Simulation summary

crystal, symmetry, system, theory, remark, result, measured
tetragonal HfO4Sn, #115, -, GGA-PBE, -, theoretical bandgap 1.77 eV, -
tetragonal MnNi3, #123, -, GGA-PBEsol, -, mean atomic volume 10.8 Å3/atom, MnNi3 (Pm-3m): volume = 11.60 Å³/atom (diffraction)
Pt2PdNiSi4, Pm, "+1.5% biaxial strain in the (001) plane, other dimensions held", r²SCAN, -, density of states within about 0.2 eV of the Fermi energy 0.244 states/eV per atom, -
orthorhombic BN2Sc, #25, -, rev-vdW-DF2, -, hole conductivity effective mass (directional harmonic mean) 1.241 m₀, -
Ta4Co7Ge6, Im-3m, -, GGA-PBE, -, crystallographic density Dx 11.31 g/cm3; average nearest-neighbor distance ⟨dNN⟩ 2.489 Å; a 7.729 Å; average nearest-neighbor distance at the 12-coordinate Ta site 2.754 Å, -
orthorhombic ordered W0.75Mo0.25O3, #38, "ε = +2.4% along [010], all other strain components zero", GGA-PBE, doubtful, conduction-band effective mass 0.24 m₀, -
Al2Nb, Fddd, -, GGA-PBEsol, -, density of states within about 0.4 eV of the Fermi energy 0.560 states/eV per atom, -
demicheleite-(Cl) (BiClS), -, -, PET-OMAD-S+D3(BJ) (machine-learned potential), -, mean atomic volume 23.6 Å3/atom, volume = 25.33 Å³/atom (diffraction)
rhombohedral KS2Y, #166, "biaxial ε∥ = +3%, (0001) plane", GGA-PBE, -, relative change in the (0001) interplanar spacing -1.867 %, -
orthorhombic TaVW2, #47, constrained to the TaTiW2 lattice, optB88-vdW, -, theoretical bandgap 0.00 eV, -
I-AuBr, I41/amd, -1.5% biaxial strain in the (001) plane, MACE-MPA-0+D3(BJ) (machine-learned potential), -, elastic strain energy 0.844 meV/atom; average in-plane stress (σxx + σyy)/2 (tensile > 0) -0.315 GPa, -
AlB2P2Sb, P3m1, -, PBE+D3(BJ), -, mean atomic volume 16.6 Å3/atom, -
rhombohedral Mn2NbRu4Ta, #166, -, GGA-PBE, -, magnetic moment 1.02 μB per atom, -
SnGe3Se4, -, sheet, GGA-PBE, -, conduction-band effective mass 0.22 m₀, -
Ga4As3P, Cm, "-3% biaxial strain in the (001) plane, other dimensions held", LDA, -, conduction-band effective mass 0.15 m₀, "GaP0.25As0.75 (alloy, F-43m): electron mass = 0.15 m_e (5.7e+18 carriers per cm³, 300 K, n-type, reflectivity and Faraday rotation)"
tetragonal AlN3Zr2, #139, -, GGA-PBE, -, ΔHf -1.61 eV/atom, -
monoclinic As2In4NP, #6, -, GFN1-xTB (tight binding), -, mean atomic volume 24.3 Å3/atom, -
orthorhombic BeSe3Zn2, #71, -, GGA-PBE, doubtful, density of states within about 0.2 eV of the Fermi energy 0.208 states/eV per atom, -
AlSb, F-43m, -, r²SCAN, -, Voigt–Reuss–Hill shear modulus 32.33 GPa; isotropic Young's modulus in the Voigt–Reuss–Hill (VRH) scheme 81.28 GPa; elastic stiffness constant C11 85.91 GPa; elastic stiffness constant C12 40.63 GPa; elastic stiffness constant C44 41.05 GPa, "shear modulus = 31.9 GPa, Young's modulus = 83 GPa (polycrystal, 298 K), C11 = 89.39 GPa (sphalerite, 300 K, ultrasonic wave propagation), C12 = 44.3 GPa (cubic ZnS structure), C44 = 40.76 GPa (single crystal, 298 K)"
trigonal Sc6Se5Te, #156, -, optB88-vdW, -, ΔHf -1.49 eV/atom, -
Mn2ZrTiO6, R3, "+3.6% biaxial strain in the (0001) plane, other dimensions held", mBJ, not the ground state, maximum local spin moment 4.613 μB, -
Cs2NaAuCl6, I4/mmm, -, GGA-PBE, -, a 7.402 Å; c 11.92 Å; crystallographic density Dx 3.553 g/cm3; average nearest-neighbor distance ⟨dNN⟩ 2.696 Å; shortest center-to-vertex distance in the Cl coordination polyhedron 2.337 Å; maximum distance from Cl to its first-shell neighbors 2.612 Å, -
trigonal ordered Hg0.5Zn0.5Se, #156, -, Stillinger-Weber (force field), -, Voigt–Reuss–Hill shear modulus 22.79 GPa; isotropic Young's modulus in the Voigt–Reuss–Hill (VRH) scheme 60.59 GPa; elastic stiffness constant C11 100.1 GPa; elastic stiffness constant C12 47.17 GPa; elastic stiffness constant C13 38.66 GPa; elastic stiffness constant C33 86.00 GPa, -
Li2ZrWO6, R3, "-1.5% biaxial strain in the (0001) plane, other dimensions held", GGA-PBEsol, -, hole conductivity effective mass (directional harmonic mean) 2.136 m₀; elastic strain energy 4.692 meV/atom; average in-plane stress (σxx + σyy)/2 (tensile > 0) -4.208 GPa, -